DFT results

Compound; Symmetry; System; experimental value; Method; Remark; Result
2H-WSSe; -; -; WSSe (P3m1): optical gap 1.9 eV (film, 1 layer, 0 K, photoluminescence); PBE0@PBE; -; computed bandgap 1.87 eV
pyrite-type RuS2; Pa-3; -; band gap 1.4 eV (laurite, approximate value); optB88-vdW; -; "computed largest E_g near the Fermi energy 0.717 eV; computed energy gap between occupied and unoccupied states 0.717 eV"
CO₂; P3₁21; gallium-for-carbon substitution, substitution level 1/9; -; PW91; doubtful: it includes the strain energy of another functional's geometry; substitutional energy -1.12 eV
RuCoAl₂; P2₁; -; -; DFT (LDA); -; volume per atom 12.5 Å³ per atom